DFT results

Compound	Space group	System	Method	Remark	Result	observed
ZnTe (zinc telluride)	F-43m, no. 216	-	r²SCAN0	-	zone-centre transverse optical phonon frequency 179 cm⁻¹	zone-centre TO phonon 177 cm⁻¹ (zincblende, bulk sample)
CsCdInTe3	C2/c	-	rVV10	-	E_f -0.62 eV per atom	-
chalcopyrite ZnSnAs2	I-42d, no. 122	on the r2SCAN+rVV10 structure	HISS	-	calculated minimum direct band gap 1.09 eV	band gap 0.7 eV (polycrystal, thermal gap from Arrhenius slope of high-temperature conductivity)
orthorhombic Ag8GeS6	-	-	HSE06+D3	-	calculated minimum direct band gap 1.52 eV	band gap 1.39 eV (single crystal, photocurrent quantum yield spectra)
diopside (CaMgSi2O6)	C2/c	-	BLYP	-	volume per atom 11.7 Å³ per atom	volume 10.98 Å³/atom (diffraction)
B20 MnSi	-	-	revPBE	-	volume per atom 11.7 Å³ per atom	volume 11.82 Å³/atom (diffraction)
1T-VCl2	-	-	DFT-PBE	-	E_f -1.23 eV per atom	formation enthalpy -452 kJ/mol (298 K)
CaB3O3(OH)5·4H2O	P21/c, no. 14	-	r²SCAN+D4	-	E_f -1.66 eV per atom	-
rock-salt NaBr	Fm-3m, no. 225	-	r²SCAN+D3	without LO-TO splitting	highest optical phonon frequency at Γ 150 cm⁻¹	NaBr (Fm-3m): highest zone-centre phonon 135 cm⁻¹ (film, far-infrared transmission)
SrIn2As2	P63/mmc	-	vdW-DF3-opt2	-	volume per atom 28.5 Å³ per atom	-
M-type hexaferrite BaFe12O19	-	-	HSE06+D3	D3 may have made this false	calculated E_gap 2.66 eV	-
PtSe2 (platinum selenide)	P-3m1, no. 164	-	r²SCAN+rVV10	-	E_f -0.44 eV per atom	-